Computed values

BiCuO2 (P63/mmc), on the lattice of YCuO2 / HSE06 / calculated Eg^dir: 2.721 eV
GaAl2As3 (I-4m2) / DD-PBE0 / calculated Eg^dir: 1.782 eV
InGaAl4N6 (P3m1) / evGW@r2SCAN / calculated Eg^dir: 3.023 eV
zirconium orthogermanate (ZrGeO4) (Cmmm), +1.5% biaxial strain in the (001) plane / revTPSS / calculated Eg^dir: 1.523 eV
ZnV2O6 (C2), +1.5% biaxial strain in the (100) plane / HSE06 / calculated Eg^dir: 4.172 eV; vs experimental value: unstrained ZnV2O6 (C2/m): smallest direct gap = 2.6 eV (powder, diffuse reflectance)
ordered In1.5Al0.5O3 (P-6m2) / HSE06 / calculated Eg^dir: 3.242 eV
Al6P5As (C222), at 1 GPa / r2SCAN / calculated Eg^dir: 1.851 eV
zinc metagermanate (ZnGeO3) (Amm2) / LDA / calculated Eg^dir: 1.277 eV
NaSnGaF6 (P3) / HSE06 / calculated Eg^dir: 5.681 eV
caesium potassium antimonide (CsK2Sb) (Fm-3m), -3% biaxial strain in the (001) plane, other dimensions held / DD-RSH-CAM / calculated Eg^dir: 1.934 eV; vs experimental value: CsK2Sb (cubic, Fm-3m): band gap = 1.0 eV (p-type photocathode)
PbLaAuSeTe2 (Cmcm) / DSH+SOC / calculated Eg^dir: 1.101 eV
SnB2TiS6 (R-3), +0.5% biaxial strain in the (0001) plane / HSEsol / calculated Eg^dir: 1.005 eV / strain energy per atom: 0.352 meV/atom / mean in-plane stress (negative in compression): 0.588 GPa